Computed values

rVV10 run on Sb2 Sn2 Te5 (P3̄m1, no. 164) finished: volume = 34 Å³/atom
DFT (LDA) run on Hf2 In3 Zn1 (P2/m, no. 10) finished: density of states within about 0.4 eV of the Fermi level = 0.400 states/eV per atom
DFT-HSE06 run on MnP-type PtGe (Pnma) finished: density of states within about 0.4 eV of the Fermi level = 0.208 states/eV per atom
PET-OMat-S (machine-learned potential) run on Ba1 Sr1 Zn4 (Imm2, no. 44) (remark: doubtful: it relaxed to a cell whose proportions differ from the given one's by over 8%) finished: formation energy = -0.2 eV/atom
DFT-HSE06 run on Ag1 Li1 O4 Sr2 (P4/mmm, no. 123) finished: calculated band gap = 2.3 eV
r²SCAN+rVV10 run on D022 VAl3 (I4/mmm) finished: density of states within about 0.2 eV of the Fermi level = 0.214 states/eV per atom, mean Fermi velocity = 2.029 10⁵ m/s
DFT-HSE06 run on Pb4 S4 Se1 Sn1 (R3̄m, no. 166), ε_biax = +1% in the (0001) plane finished: calculated smallest direct gap = 0.615 eV, energy relative to the unstrained cell = 1.387 meV/atom, mean in-plane stress, positive in tension = 0.827 GPa
DFT-PBEsol run on LiZrSe2 (P-3m1) (remark: without LO-TO splitting) finished: highest zone-center phonon = 329 cm-1
AM05 run on MgGeO₃ ilmenite, -3% [0001] uniaxial strain, lateral dimensions fixed finished: energy relative to the unstrained cell = 8.846 meV/atom, uniaxial stress, positive in tension = -9.225 GPa
DFT-r2SCAN run on Ge1 Pd2 Si1 Ti2 (R3m, no. 160), ε_biax = -1.2% in the (0001) plane (remark: without LO-TO splitting) finished: highest zone-center phonon = 319 cm-1
LAK run on Ni5 Pt1 Sn2 (I4/mmm, no. 139) (remark: doubtful: the average over energy may be far from the value at the Fermi level itself, and can even change the other way) finished: density of states within about 0.2 eV of the Fermi level = 0.585 states/eV per atom
DFT-PBEsol run on O6 Pb1 Sc2 Zr1 (R3, no. 146) finished: lowest optical phonon at the zone centre (negative if imaginary) = 85.06 cm⁻¹, mean electronic relative permittivity = 5.573, long-wavelength refractive index (mean over directions) = 2.361, birefringence (extraordinary less ordinary index) = -0.070
DFT-r2SCAN run on Ba2SrIn2As4 (C2/m) finished: electron effective mass = 0.25 m_e
PET-OMat-S (machine-learned potential) run on BaIn2 (P6/mmm) (remark: without LO-TO splitting) finished: highest zone-center phonon = 147 cm-1
DFT-PBEsol run on M'-GdTaO₄, +2% biaxial strain parallel to (001), zero out-of-plane strain finished: mean distance to the nearest neighbour = 1.994 Å, shortest distance from Gd to its first shell of neighbours = 2.311 Å, longest distance from Gd to its first shell of neighbours = 2.624 Å
WC run on TaAl (Cmcm) finished: density of states within about 0.2 eV of the Fermi level = 0.475 states/eV per atom
DFT-r2SCAN run on Sc3CoAl4 (Im-3m) finished: volume = 18 Å³/atom
DFT-r2SCAN run on Cl2 F1 H1 Sr2 (P4̄m2, no. 115) finished: lattice constant a = 4.120 Å, lattice constant c = 6.955 Å, density = 3.744 g/cm³, mean distance to the nearest neighbour = 2.691 Å
DFT-PBEsol run on Ga2 Ge1 Mg1 N4 (I4̄2m, no. 121) finished: lowest optical phonon at the zone centre (negative if imaginary) = 201.6 cm⁻¹, mean electronic relative permittivity = 5.534, long-wavelength refractive index (mean over directions) = 2.352
DFT-PBEsol run on Heusler ScPd₂Sn (Fm3̄m, no. 225), uniaxially strained by +2% along [001] finished: resistivity at 300 K = 53 μΩ cm [experiment: unstrained ScPd2Sn (Fm-3m): resistivity 86.38 μΩ cm (polycrystal, 300 K, ac van der Pauw four-probe)]
r²SCAN+D4 run on Cd1 Mg2 Se4 Zn1 (Amm2, no. 38) (remark: without LO-TO splitting) finished: highest zone-center phonon = 307 cm-1
PET-MAD-S 1.6 (machine-learned potential) run on InSnSb2 (Cmmm) finished: lowest optical phonon at the zone centre (negative if imaginary) = -77.20 cm⁻¹
DFT-PBEsol run on Cd2Zn3O5 (Cm), +2.4% uniaxial strain along [100] finished: volume = 13 Å³/atom
DFT-HSE06 run on Au1 Ta4 (I4/m, no. 87), ε_biax = +1% in the (110) plane finished: density of states within about 0.2 eV of the Fermi level = 0.695 states/eV per atom, energy relative to the unstrained cell = 2.712 meV/atom, mean in-plane stress, positive in tension = 2.396 GPa
DFT-r2SCAN run on Li2ZnSnSeTe3 (Cm) finished: volume = 29 Å³/atom
DFT-PBEsol run on As1 Sb1 Sr4 (P4/mmm, no. 123) finished: resistivity times mean free path, ρλ (in the basal plane) = 28.67 10⁻¹⁶ Ω m², resistivity times mean free path, ρλ (along c) = 27.86 10⁻¹⁶ Ω m², Poisson's ratio (Hill average) = 0.278, longitudinal speed of sound in a polycrystal = 3.625 km/s, transverse speed of sound in a polycrystal = 2.010 km/s, elastic Debye temperature = 202.3 K
r²SCAN+D4 run on Ga2 In3 P2 Sb3 (R3m, no. 160), uniaxially strained by +1% along [0001] finished: energy relative to the unstrained cell = 0.895 meV/atom, uniaxial stress, positive in tension = 1.001 GPa
r²SCAN+SOC run on velikite (Cu₂HgSnS₄), ε_biax = +0.75% in the (001) plane finished: volume = 21 Å³/atom
DFT-PBEsol run on Ca1 N2 Zr1 (R3̄m, no. 166) (remark: without LO-TO splitting) finished: highest zone-center phonon = 603 cm-1
r²SCAN+D3(BJ) run on Au5 V3 (Amm2, no. 38) finished: magnetic moment = 0.9 μB/atom
DFT-r2SCAN run on Ca1 Ge1 Ru2 Si1 (I4mm, no. 107) finished: formation energy = -0.7 eV/atom
DFT-r2SCAN run on Nb5 Sn2 Ta1 (P4̄m2, no. 115) finished: volume = 19 Å³/atom